Calculated properties

compound	space group	theory	V/N [Å³/atom]	experiment
Sb	Im-3m	rVV10	28	Sb (R-3m): volume = 29.96 Å³/atom (4 K, diffraction)